At the LDA level, PbSnI6 [R3, rhombohedral] (remark: doubtful: it includes the strain energy of another functional's geometry) shows a heat of formation of -0.77 eV/atom.
When CdAl2O4 (Fd-3m) is measured, the formation enthalpy is -1917 kJ/mol, or -2.838 eV/atom (298 K, Kubaschewski's thermochemical tables). According to SevenNet-0 (machine-learned potential), spinel CdAl2O4 [Fd-3m] has a heat of formation of -2.46 eV/atom.
According to PBE+D3, In2GaAlSb3As [Amm2, orthorhombic] (remark: doubtful: it includes the strain energy of another functional's geometry) has a heat of formation of -0.17 eV/atom.
According to PBE, MgZn2O3 [Imm2, orthorhombic] has a heat of formation of -1.81 eV/atom.
At the r2SCAN level, PtNiGeSi [P21/m, monoclinic] shows a heat of formation of -0.48 eV/atom.
At the MACE-MPA-0 (machine-learned potential) level, WMoTe4 [Cm] (remark: doubtful: it includes the strain energy of another functional's geometry) shows a heat of formation of -0.17 eV/atom.
At the MACE-MPA-0 (machine-learned potential) level, Ba2GeSe2Te2 [P21/m, monoclinic] shows a heat of formation of -1.25 eV/atom.
Experimentally, SiO2 (low-temperature quartz, P3121) has a formation enthalpy of -911.5 kJ/mol (298 K). At the SCAN level, SiO2 (silicon(IV) oxide) [Pna21, orthorhombic] (remark: doubtful: it includes the strain energy of another functional's geometry) shows a heat of formation of -3.07 eV/atom.
At the PBE level, a freestanding sheet of GeSb2Se2Te2 [R3m, rhombohedral] (1-layer slab) (remark: doubtful: it includes the strain energy of another functional's geometry) shows a heat of formation of -0.14 eV/atom.
According to PET-MAD-S 1.6 (machine-learned potential), InAl3N2AsP [Pm, monoclinic] has a heat of formation of -0.61 eV/atom.
At the PBEsol level, CaBi2O6 [Pmn21, orthorhombic] shows a heat of formation of -1.30 eV/atom.
According to PET-MAD-S 1.6 (machine-learned potential), ScAlN2 [C2/m, monoclinic] has a heat of formation of -1.75 eV/atom.
According to PBE, WTiO4 [P-421m, tetragonal] has a heat of formation of -2.40 eV/atom.
At the r2SCAN level, Si3Ge2C [Pm, monoclinic] (remark: doubtful: it includes the strain energy of another functional's geometry) shows a heat of formation of 0.30 eV/atom.
At the r2SCAN+rVV10 level, NiAsSe3 [C2/m, monoclinic] (remark: doubtful: it includes the strain energy of another functional's geometry) shows a heat of formation of -0.12 eV/atom.
According to r2SCAN, Nb2N3 [P-3m1, trigonal] has a heat of formation of -0.91 eV/atom.